When ditantalum silicide [I4/mcm, No. 140] (+1.5% biaxial strain in the (001) plane) is calculated with GGA-PBEsol, the volume per atom is 16.1 A^3/atom. When NbNi$_3$Al$_4$ [Pm, No. 6] is calculated with r²SCAN, the volume per atom is 13.3 A^3/atom. When MgLi$_2$SiTe$_4$ [I$\bar{4}$2m, No. 121] (+1% uniaxial strain along [100]) is calculated with r2SCAN+SOC, the volume per atom is 30.5 A^3/atom. We ran WC on ordered Ga$_{0.25}$Al$_{0.75}$P$_{0.75}$Sb$_{0.25}$ [Pmm2, No. 25] and found that its volume per atom is 22.4 A^3/atom. When Na2H2ClF3 [Pm] (+3% biaxial strain in the (001) plane) is calculated with HSE, the volume per atom is 15.6 A^3/atom. When bismuthinite (bismuth trisulfide) [Pnma, No. 62] is calculated with HSE06+D3(BJ), the volume per atom is 23.6 A^3/atom. Measurements on Bi2S3 (Pnma) find a volume of 24.91 Å³/atom (diffraction). We ran PET-OMat-S (machine-learned potential) on cubic boron monoarsenide [F$\bar{4}$3m, No. 216] (-0.8% uniaxial strain along [110]) and found that its volume per atom is 13.9 A^3/atom. When unstrained BAs (F-43m) is measured, the volume is 13.63 Å³/atom (diffraction). We ran LDA on BaVZnF$_6$ [P312, No. 149] and found that its volume per atom is 15.0 A^3/atom. We ran MACE-MPA-0+D3(BJ) (machine-learned potential) on orthorhombic Sb2Se3 [Pnma] and found that its volume per atom is 27.4 A^3/atom. Experimentally, Sb2Se3 (Pnma) has a volume of 27.09 Å³/atom (diffraction). We ran r²SCAN on Y3GeTe2 [P-3m1] and found that its volume per atom is 28.3 A^3/atom. When CaAu$_3$Ga$_2$ [Cmmm, No. 65] is calculated with PET-MAD-S 1.6 (machine-learned potential), the volume per atom is 19.3 A^3/atom. We ran HISS on tetragonal C1 Ga2 Mn2 Y1 [P4/mmm] (-3% [100] uniaxial strain) and found that its volume per atom is 15.4 A^3/atom.